Hf2GeSi3 (space group C2), (100) surface, 4.4 Å film by DFT (r2SCAN) => work function 4.15 eV
PtAs2 (space group Pa-3) by DFT (r2SCAN) => volume 18.1 Å³/atom; vs lab value: volume = 17.71 Å³/atom (diffraction)
PtMnSb (space group F-43m) by DFT (PBEsol) => calculated band gap 0.00 eV
ordered Si0.5Ge0.5 (space group P-3m1), neutral germanium antisite on the silicon site (Ge_{Si}) (next to 4 Si), 32-atom supercell at -1.2% equibiaxial strain parallel to (0001), Si-rich growth conditions by MACE-MPA-0 (machine-learned potential) => defect formation energy 0.00 eV
chalcopyrite CuGaSe2 (space group I-42d), Pb substituting for Ga, 1 in 8 by SCAN => calculated gap between filled and empty levels 0.000 eV
InAl3N2P2 (space group R3m) by SevenNet-l3i5 (machine-learned potential) => volume 16.2 Å³/atom
Al2CuMg (space group Cmcm), (001) facet, slab thickness = 14.2 Å by PW91 => calculated band gap 0.00 eV
Al2Ga (space group C2/m), (001) facet, slab thickness = 4.7 Å by PET-OMAD-S (machine-learned potential) => surface energy 0.74 J/m2
Ge2SiN4 (space group Cc), neutral Li interstitial, 28-atom cell, from the pure elements by DFT (PBEsol) => defect formation energy 2.80 eV
hcp Hf (space group P63/mmc), substitutional zirconium (Zr_{Hf}), 1 in every 36 substituted by DFT (PBEsol) => substitution energy 0.00 eV
NiCoFeAl (space group I4/mmm) by revPBE (remark: doubtful: it includes the strain energy of another functional's geometry) => energy of mixing from Fe2CoNi and Al2CoNi in the P4/mmm structure -39.48 meV/atom
GaAl2BAs4 (space group P-42m) by GFN1-xTB (tight binding) => volume 19.8 Å³/atom
cubic ZrN, (001) facet, slab thickness = 11.4 Å by DFT (LDA) (remark: doubtful: it includes the strain energy of another functional's geometry) => surface energy 1.84 J/m2
1T-SnSSe, 2D sheet, 1-layer slab by HSE06@PBE => calculated band gap 1.60 eV; vs lab value: SnSSe (alloy, P-3m1): band gap = 1.59 eV (nanostructure, diffuse reflectance)
WTi3Si8 (space group C2), neutral tungsten antisite on the titanium site (W_{Ti}) (site 2 of 2), 36-atom host supercell, chemical potentials taken from the elemental phases by DFT (PBEsol) => defect formation energy 2.01 eV
SnHfS2Se2 (space group Pm) by PET-OMat-S+D3(BJ) (machine-learned potential) => bulk modulus 34 GPa
ordered Ga0.5Al0.5N (space group P3m1), (11-20) facet, slab thickness = 9.5 Å by SevenNet-l3i5 (machine-learned potential) => surface energy 1.92 J/m2
ZrHfGeSiO8 (space group Pm) by DFT (PBE) (remark: doubtful: the cell and its end members may not have kept one structure) => energy of mixing from Hf2GeSiO8 and Zr2GeSiO8 in the Pm structure 0.539 meV/atom
diaboleite (H4Pb2CuO4Cl2), neutral lead monovacancy (V_{Pb}), 26-atom simulation cell by DFT (PBEsol) => calculated widest gap near the Fermi level 2.534 eV
L12 AlNi3, (111) facet, slab thickness = 6.1 Å by DFT (PBEsol) => density of states within about 0.2 eV of the Fermi level 1.033 states/eV per atom, spin polarisation near the Fermi level -43.05 %, largest spin moment on one atom 0.312 μB
t-Te, neutral lattice vacancy (V_{Te}), 27-atom supercell at +1.6% equibiaxial strain parallel to (0001), pure elements as reservoirs by DFT (LDA) (remark: doubtful: it includes the strain energy of another functional's geometry) => defect formation energy 1.52 eV; vs lab value: Te (P3121): vacancy formation energy = 0.8 eV (single crystal, approximate, from quenched-in acceptor concentration attributed to vacancies, quenching)
AlInSc3N5 (space group Cm), (010) facet, slab thickness = 4.5 Å by DFT (PBEsol) => surface energy 1.09 J/m2
ordered Zn0.25Cd0.75Te (space group P-43m) by DFT (PBE) => volume 34.1 Å³/atom
Al2GaSb3 (space group P3m1), (11-20) facet, slab thickness = 6.5 Å by WC => ionization energy 4.75 eV